crystal & space group & case & functional & remark & result & experimental value \\
\hline
ErZr2Sn & Cmcm & - & r²SCAN & - & bulk modulus 82 GPa & - \\
Na3Ir4Ge4 & I-43m & - & GGA-PBEsol & - & volume 19 Å³/atom & - \\
triclinic copper iron vanadium oxide CuFe₂V₃O₁₂ & #2 & - & r²SCAN+U & - & bulk modulus 102 GPa & - \\
triclinic NaCu₁₅Ga₁₆Te₁₆S₁₆ & #1 & - & r²SCANh & - & theoretical band gap 1.6 eV & - \\
tetragonal yttrium gold silicide YAu₂Si₂ & #139 & - & r²SCAN & - & density 9.74 g/cm³; energy above competing phases 7 meV/atom; cohesive energy 4.66 eV/atom; states at Fermi level 0.23 per eV per atom & - \\
tetragonal Ag₂CuGeSe₄ & #121 & V_Ag× & r²SCAN+rVV10 & - & change of the net moment by a vacancy 0.00 μB & - \\
Y2Fe14Ga3C2 & C2/m & - & r²SCAN & - & elongation of the equilibrium shape 1.052; flatness of the equilibrium shape 1.01; share of the equilibrium shape on its main form of face 16 %; mean surface energy of the equilibrium shape 1.99 J/m²; formation energy of a 5 nm particle 0.097 eV per atom; sphericity of the equilibrium shape 0.96 & - \\
double perovskite Ba₂ScSbO₆ & - & - & r²SCAN & - & electronic permittivity by r2SCAN 4.20 & - \\
θ-TaN & P-6m2 & - & GGA-PBEsol & - & density 15.23 g/cm³; energy above competing phases 10 meV/atom; states at Fermi level 0.03 per eV per atom & TaN (phase not stated): density = 14.4 g/cm³ \\
Nb2WMo & Fm-3m & - & r²SCAN & - & bulk modulus 235 GPa & - \\
monoclinic copper gallium sulfide Cu₂GaS₃ (33-1) & #9 & - & r²SCAN & - & surface energy 0.6 J/m2 & - \\
Ba3Al2Ge3 & Cmcm & - & r²SCAN & - & formation energy -0.6 eV/atom & - \\
orthorhombic InSbS₃ & #62 & scheme: MBD-FI, parts: chains & HSE06+MBD-FI (on r²SCAN+rVV10's structures) & - & binding energy of chains in HSE06+MBD-FI 393 meV/Å & - \\
orthorhombic thulium orthochromite (TmCrO₃) & #62 & - & r²SCAN+U & - & bulk modulus 215 GPa & - \\
tetragonal YTi₂Ir₂ intermetallic & #139 & (102) facet & r²SCAN & - & surface energy 1.9 J/m2 & - \\
HfZrCuSi4 & Cmcm & (061) surface & r²SCAN & - & work function 4.6 eV & - \\
Bi4InS7 & Cm & (101) surface & r²SCAN+rVV10 & - & surface energy 0.3 J/m2 & - \\
orthorhombic Sr₅Sb₂O₂ & #46 & P_O & the study of a defect (r²SCAN+rVV10, against HSE06's band edges, with one trapped carrier's self-interaction removed) & - & defect's formation energy in mid-gap, under the growth that favours it 0.63 eV; defect's formation energy in mid-gap on its cheapest site, under the growth that favours it 0.63 eV & - \\
Ta3W & Immm & - & revTPSS & - & density 17.67 g/cm³; states at Fermi level 0.89 per eV per atom & - \\
orthorhombic PbTeSe₃ & #62 & - & HSE06 with spin-orbit coupling & - & theoretical band gap 1.2 eV & - \\
AlGeO3 & P-31m & - & HSE06 & - & theoretical least direct gap 4.99 eV; theoretical band gap with spin-orbit coupling 4.99 eV & - \\
YAlO3 & Pnma & - & r²SCAN & - & electronic permittivity by r2SCAN 3.85 & electronic permittivity = 3.677 (orthorhombic distorted perovskite (Pbnm), single crystal, along a, 300 K, spectroscopic ellipsometry) \\
monoclinic calcium magnesium vanadium oxide Ca₇MgV₈O₁₆ (100) & #12 & - & r²SCAN & may be polar & surface energy 1.0 J/m2 & - \\
γ-copper(I) bromide & #216 & - & r²SCAN+rVV10 & - & density 5.38 g/cm³; energy above competing phases 52 meV/atom; cohesive energy 3.11 eV/atom & density = 5.26 g/cm³ (sphalerite, shock-synthesized, metastable contracted cell), cohesive energy = 134.8 kcal/mol (298 K) \\